How well do first-principles methods describe LuCrO4 (I41/amd)?

Lattice constant a. Experiment gives 7.019 Å (X-ray diffraction). Calculations give 7.002 Å with r2SCAN meta-GGA.

Lattice constant c. Experiment gives 6.2 Å (diffraction) and 6.19 Å (diffraction). Calculations give 6.17 Å with r2SCAN meta-GGA.

Volume. Measurements give 12.71 Å³/atom (diffraction) and 12.76 Å³/atom (diffraction). Calculations give 12.6 Å³/atom with r2SCAN meta-GGA, 12.55 Å³/atom with r²SCANh, 12.96 Å³/atom with DFT (PBE), 12.94 Å³/atom with SevenNet-l3i5 (machine-learned potential), 12.67 Å³/atom with HSE06 hybrid DFT, 12.47 Å³/atom with DFT (PBEsol), 12.61 Å³/atom with r²SCAN+U and 13.05 Å³/atom with MACE-MPA-0 (machine-learned potential).